DFT results

RPBE predicts that ZrPbO₃ [Amm2] ((001)-plane biaxial strain: +2%) has an electron effective mass m* of 0.36 m_e.
r²SCAN gives NiIr₂CoSi₄ [Pm] (12 GPa) a calculated band-gap energy of 0.0 eV.
GGA-PBEsol gives ZrPt2NiGe4 [Pm] (-1% uniaxial strain along [010]) a density of states within about 0.2 eV of the Fermi energy of 0.501 states/eV per atom, an E(ε) − E(0) of 0.447 meV per atom and a uniaxial tensile stress (negative in compression) of -0.955 GPa.
HSE06@PBE predicts that α-quartz GeO2 [P3221] has a calculated band-gap energy of 5.1 eV. As measured, it has a band gap of 6.6 eV (hexagonal, quartz type).
EAM (force field) gives Al₂Cu₂Ag [R3m] a frequency of the lowest Γ-point optical mode (negative values denote imaginary frequencies) of 53.00 cm⁻¹.
WC predicts that WO3 [Pm-3m] (+0.8% biaxial strain in the (110) plane) (remark: without LO-TO splitting) has a maximum zone-center phonon frequency (no LO-TO splitting) of 600 cm⁻¹.
DFT-LDA predicts that ScBa2NbO6 [P4/mmm] (+0.8% biaxial strain in the (001) plane) has a volume per atom of 14 Å^3/atom.
RPBE predicts that CoK₂Se₂ [Ibam] (ferromagnetic order) has a density of states within about 0.4 eV of the Fermi energy of 0.614 states/eV per atom, a spin polarization around the Fermi energy of -80.96 % and a largest single-site spin moment (m_max) of 2.196 μ_B.
PET-OMat-S+D3(BJ) (machine-learned potential) predicts that rhombohedral MoS₂ has a volume per atom of 17 Å^3/atom. Experiment gives it a volume of 17.61 Å³/atom (diffraction).
GGA-PBEsol gives cubic SrF₂ [Fm-3m] ((001)-plane biaxial strain: -0.75%) a calculated band-gap energy of 6.9 eV.
GGA-PBEsol predicts that Al₂Zr₄CN [P-3m1] has a cell parameter a of 3.263 Å, a c of 14.36 Å, a mass per unit volume of 5.579 g cm⁻³ and an average nearest-neighbor distance of 2.444 Å.
GLLB-SC predicts that tetragonal spinel NbZnLiO₄ has a calculated band-gap energy of 5.2 eV.
r²SCAN predicts that InBiO₂S [I4mm] (remark: doubtful: it includes the strain energy of another functional's geometry) has a formation enthalpy of -1.1 eV atom⁻¹.
GGA-PBE gives AlLuO₃ [R3m] ((0001)-plane biaxial strain: -1%) a volume per atom of 12 Å^3/atom.
PET-MAD-S 1.6 (machine-learned potential) predicts that InCuAgIr [Pmmm] has a volume per atom of 16 Å^3/atom.
HSE gives a two-dimensional crystal of SnO (isotropic in-plane strain of -0.5%) a calculated minimum vertical band gap of 3.736 eV.
GGA-PBE predicts that a two-dimensional crystal of V₂O₅ (isotropic in-plane strain of +0.75%) (remark: doubtful: the result may have an error that comes from the set-up or the analysis) has a longest V bond length in the first coordination shell of 1.876 Å.
GGA-PBE gives GeSiO₄ [P2₁] a volume per atom of 15 Å^3/atom.
GGA-PBEsol gives TiSiC2 [P63mc] a hole effective mass mh* harmonically averaged over directions of 0.738 m_e.
GGA-PBE predicts that a two-dimensional crystal of AlHO₂ has a CBM depth below vacuum of 2.2 eV.
PET-OMat-S (machine-learned potential) gives Ni₂Pd [Immm] a formation enthalpy of 0.0 eV atom⁻¹.
r²SCAN predicts that Ca2AlAsO6 [Fm-3m] (at 6 GPa) has a cell parameter a of 7.323 Å, a mass per unit volume of 4.703 g cm⁻³, an average nearest-neighbor distance of 1.965 Å and a mean distance between the arsenic site and the 6 closest atoms of 1.802 Å.
GGA-PBEsol gives NiPd₂PtSi₄ [Pm] ((001)-plane biaxial strain: +1.5%) a longest Si bond length in the first coordination shell of 2.890 Å and a strain along the (001) plane normal of -1.560 %.
HSE06@PBE predicts that HfGeSi₂O₈ [P3m1] (4.5 GPa) has a calculated band-gap energy of 6.1 eV.